Q: What does rev-vdW-DF2 give for trigonal Hf3S2Se2Te2 [No. 156] (biaxially strained by -2.25% in the (0001) plane, cell otherwise fixed)?
A: The density of states within about 0.2 eV of the Fermi level is 0.241 states/eV per atom.

Task: estimate the BEEF-vdW result for orthorhombic RuAu3 [No. 65].
Answer: density of states within about 0.2 eV of the Fermi level 0.754 states/eV per atom and mean Fermi velocity 3.717 10⁵ m/s

Q: What does HSE06 give for TiPt5P [P4/mmm]?
A: The energy of formation is -0.83 eV/atom.

Q: What does PBEsol give for tetragonal Mg3Zn3Y4Mn2 [No. 139]?
A: The net moment is 0.54 μB/atom.

Q: What does rev-vdW-DF2 give for triclinic PtSe2Br6 [No. 2]?
A: The shear modulus (Hill average) is 4.31 GPa, the Young's modulus (Hill average) is 11.62 GPa and the Poisson's ratio (Hill average) is 0.348.

Q: What does HSE06 give for hexagonal InMnO3 [No. 194] (under 3 GPa pressure) (remark: without LO-TO splitting)?
A: The top optical phonon is 755 cm-1.
When InMnO3 (hexagonal ferroelectric P6_3cm, P63cm) at ambient pressure is measured, the highest zone-centre phonon is 680 cm⁻¹ (10 K, polarised Raman spectroscopy).

Q: What does MACE-MPA-0 (machine-learned potential) give for trigonal Na3In2GaO6 [No. 162] (under uniaxial strain of -2% in the [0001] direction)?
A: The energy relative to the unstrained cell is 3.163 meV/atom and the uniaxial stress, positive in tension is -4.143 GPa.

Task: estimate the optPBE-vdW result for trigonal Be5CdTe6 [No. 157].
Answer: calculated band gap 2.02 eV

Q: What does PET-MAD-S 1.6+D3(BJ) (machine-learned potential) give for Zn3Si2GeP6 [C2]?
A: The volume is 18.9 Å³/atom.

Q: What does r2SCAN+D3(BJ) give for Mg2ClI3 [Pm]?
A: The calculated band gap is 4.08 eV.

Q: What does TM give for PtNi2Ga [P4/mmm]?
A: The volume is 12.3 Å³/atom.

Q: What does HISS give for rhombohedral Zr2AgAl3 [No. 166]?
A: The calculated band gap is 0.00 eV.

Task: estimate the HSE06 result for rhombohedral lithium thioindate [No. 160].
Answer: calculated band gap 1.79 eV
Experiment gives LiInS2 (Pna21) a band gap of 3.56 eV (298 K).

Task: estimate the PBEsol result for tetragonal CaWS4 [No. 88].
Answer: hole mass (harmonic mean over directions) 1.153 m_e, shear modulus (Hill average) 13.23 GPa, Young's modulus (Hill average) 35.91 GPa, elastic constant C11 70.19 GPa, elastic constant C12 33.83 GPa and elastic constant C13 32.21 GPa

Q: What does HSE06 give for tetragonal Ba4CoCuAg2N2 [No. 139]?
A: The density of states within about 0.2 eV of the Fermi level is 0.404 states/eV per atom.

Task: estimate the HSE12s result for tetragonal Au2AgIn2Sn [No. 115] (biaxially strained by -2.25% in the (001) plane, cell otherwise fixed).
Answer: calculated band gap 0.00 eV

Q: What does PBEsol give for orthorhombic Sr2K2AsPO8 [No. 38] (fixed Sr2Ag2AsPO8 cell) (remark: without LO-TO splitting)?
A: The top optical phonon is 1089 cm-1.

Q: What does HSE06 give for orthorhombic lead iodide [No. 62]?
A: The calculated smallest direct gap is 3.222 eV.
Experimentally, PbI2 (P-3m1) has a band gap of 2.32 eV (298 K, direct).

Task: estimate the r2SCAN result for CaPtAs2O8 [C2/m] (remark: without LO-TO splitting).
Answer: top optical phonon 941 cm-1

Task: estimate the HSE06 result for Sc2HfCdC [P4/mmm] (on the lattice of Sc2HfInC).
Answer: density of states within about 0.2 eV of the Fermi level 0.240 states/eV per atom

Q: What does r2SCAN give for hexagonal RbKNaAs [No. 186]?
A: The hole mass (harmonic mean over directions) is 0.954 m_e.

Task: estimate the PBEsol result for orthorhombic KInS3 [No. 36].
Answer: hole mass (harmonic mean over directions) 0.407 m_e

Task: estimate the PBEsol result for trigonal SrCoO6Br [No. 149] (under uniaxial strain of +0.5% in the [0001] direction) (remark: doubtful).
Answer: mean electronic relative permittivity 7.930 and long-wavelength refractive index (mean over directions) 2.816

Q: What does r2SCAN give for trigonal zinc oxide [No. 156] (remark: doubtful)?
A: The static permittivity is 9.2.
Experimentally, ZnO (P63mc) has a static permittivity of 8.33.